Calculated properties

Ta2NbZn (P4/mmm, no. 123) was studied in r2SCAN, where its Ta-5d N(EF) per eV per Ta atom equals 0.88, its Nb-4d N(EF) per eV per Nb atom equals 0.66 and its Zn-3d N(EF) per eV per Zn atom equals 0.019.

Within HSE06, nickel tantalate (NiTa2O6) (Pbcn, no. 60) is found to have a largest absolute integrated magnetization in any Ni atomic sphere of 1.73 Bohr magnetons. As measured, NiTa2O6 (P42/mnm) has an ordered moment of 1.6 μB (for Ni, 1.5 K, neutron powder diffraction).

La2Mg2Rh4B (I4/mmm, no. 139) was studied in r2SCAN, where its La-site Vzz equals -7.67 ×10²¹ V/m², its lanthanum electric field gradient (EFG) asymmetry parameter equals 0.00, its abs(CQ) for La equals 38.2 MHz, its highest NQR transition frequency for La equals 8.19 MHz, its Mg-site Vzz equals -0.40 ×10²¹ V/m² and its magnesium electric field gradient (EFG) asymmetry parameter equals 0.00.

Within r2SCAN, ZrPd2Al3 (P6/mmm) is found to have a dNN(Pd–Al) of 2.56 Å and a dNN(Zr–Pd) of 3.03 Å.

La4Al3O10 (I4/mmm, no. 139) was studied in r2SCAN, where its La-5d N(EF) per eV per La atom equals 0.36, its La-4f N(EF) per eV per La atom equals 0.17, its Al-3p N(EF) per eV per Al atom equals 0.001 and its O-2p N(EF) per eV per O atom equals 0.022.

Within r2SCAN+U, FeGeMoO6 (P42nm, no. 102) is found to have a mean Bader effective charge QB of Fe of 1.98 e, a mean Bader effective charge QB of Ge of 2.57 e, a mean Bader effective charge QB of Mo of 2.71 e and a mean Bader effective charge QB of O of -1.21 e.

Within r2SCAN+U, CsLaCoO4 (P21/m, no. 11) is found to have an energy above the convex hull of 79 meV per atom and a calculated density of 4.74 g/cc.

YIrO5 (C2/c) was studied in r2SCAN, where its calculated density equals 6.18 g/cc.